Simulation summary

* Sn3GeO8 [C2/m]: PBEsol hole eff. mass (directional harmonic avg.) 1.438 mₑ
* AuK2SbCl6 [Fm-3m]: PET-OMat-S (machine-learned potential) cell volume per atom 30.5 Å³/atom
* δ-MoN [P6_3mc], uniaxially strained by -2% along [0001]: r2SCAN mean ε_trans 0.691 %
* 312 MAX phase Ti3C2Sn: PBE calculated bandgap energy 0.00 eV
* BiMgRb [P4/nmm], keeping the KMgBi lattice: PET-OMAD-S (machine-learned potential) bulk modulus 26 GPa
* ScGaCu2O4 [P-3m1]: MACE-MPA-0 (machine-learned potential) stiffness matrix element C44 25.57 GPa, VRH Poisson's ratio 0.344, isotropic aggregate V_P 6.120 km s⁻¹, transverse sound velocity v_t of the polycrystalline aggregate 2.984 km s⁻¹, Debye temperature derived from elastic moduli 431.0 K
* ZrVF6 [Fm-3m]: PBE cell volume per atom 17.2 Å³/atom; vs experiment: volume 16.74 Å³/atom (diffraction)
* O3-CoLiO2, uniaxially strained by +4.5% along [0001]: PBEsol lowest optical phonon frequency at Γ (imaginary shown as negative) 203.2 cm⁻¹
* CoMnLa [Imma], (001) biaxial strain, ε = -1.5%: PET-OMat-S (machine-learned potential) ΔE vs. the undeformed cell 2.481 meV/atom, mean in-plane stress (negative in compression) -1.629 GPa
* In4ZnMgO8 [F-43m], (001) biaxial strain, ε = -2%: PET-OMat-S (machine-learned potential) cell volume per atom 13.0 Å³/atom
* BeReN2 [P63/mmc]: r2SCAN+rVV10 calculated bandgap energy 0.00 eV
* AlAg [P-6m2], (0001) biaxial strain, ε = +0.8%: EAM (force field) (remark: doubtful: it relaxed to a cell whose proportions differ from the given one's by over 8%) lowest optical phonon frequency at Γ (imaginary shown as negative) 87.91 cm⁻¹
* SrGeTeO6 [P312]: SevenNet-0 (machine-learned potential) heat of formation -1.86 eV atom⁻¹
* Hf2ZrTaO8 [Pmm2]: MACE-MPA-0 (machine-learned potential) lowest optical phonon frequency at Γ (imaginary shown as negative) -111.0 cm⁻¹
* Hf2SnSe6 [Immm]: PBEsol density of states within about 0.2 eV of the Fermi energy 0.426 states/eV per atom
* BiFeO3 [R3m]: r2SCAN cell volume per atom 12.9 Å³/atom; vs experiment: BiFeO3 (R3c): volume 12.46 Å³/atom (298 K, diffraction)
* trigonal ZrLi2F6, (0001) biaxial strain, ε = +0.5%: RPBE (remark: doubtful) conduction-band effective mass 4.92 mₑ
* Co6VGe3Si3 [P6mm]: PBEsol cell volume per atom 11.8 Å³/atom
* Ga3PbCo3Mn [R3]: MACE-MPA-0 (machine-learned potential) (remark: doubtful: it relaxed to a cell whose proportions differ from the given one's by over 8%) lowest optical phonon frequency at Γ (imaginary shown as negative) 63.64 cm⁻¹
* Ti6HfN7 [I4/mmm], (001) biaxial strain, ε = +2%: LAK density of states within about 0.4 eV of the Fermi energy 0.423 states/eV per atom
* CdZn3O4 [Cmm2]: LDA (remark: doubtful) density of states within about 0.2 eV of the Fermi energy 0.018 states/eV per atom
* SiGe5Sb8 [Pm]: PBE mean distance between the antimony site and the 3 closest atoms 2.739 Å
* FeLiSiO4 [Pnma]: PBE+U largest on-site spin moment 4.330 μB
* Ce2YLuO6 [Pm]: PBE density ρ 7.302 g/cm3, average nearest-neighbour interatomic distance 2.282 Å, lattice constant a 6.002 Å, cell parameter along the b axis 3.759 Å, c lattice constant 6.452 Å, lattice parameter β (conventional cell) 90.49 °
* GeSi11 [P3m1]: MACE-MPA-0 (machine-learned potential) lowest optical phonon frequency at Γ (imaginary shown as negative) 62.38 cm⁻¹
* VTaN2 [Pmm2], uniaxially strained by -1% along [100]: PBE (remark: doubtful) density of states within about 0.2 eV of the Fermi energy 0.100 states/eV per atom
* Al2NiRu [P2_1]: r2SCAN density of states within about 0.2 eV of the Fermi energy 0.459 states/eV per atom
* NbHf3O8 [P-4m2]: r2SCAN+rVV10 (remark: doubtful: the average over energy may be far from the value at the Fermi level itself, and can even change the other way) density of states within about 0.4 eV of the Fermi energy 0.257 states/eV per atom
* TiZrSr2O6 [P4mm]: LDA (remark: doubtful: it includes the strain energy of another functional's geometry) E − E(Amm2) 0.87 meV/atom
* LaMnCu5 [Pnma]: PBE lattice constant a 8.244 Å, cell parameter along the b axis 5.176 Å, c lattice constant 10.39 Å
* ZrHfN2 [P4/mmm], (001) biaxial strain, ε = +1%: SevenNet-l3i5 (machine-learned potential) (remark: without LO-TO splitting) highest optical phonon frequency at Γ 488 cm⁻¹
* GeO [Cmce]: r2SCAN+rVV10 heat of formation -1.08 eV atom⁻¹; vs experiment: GeO (phase not stated): formation enthalpy -62.6 kcal/mol (298.15 K, brown form)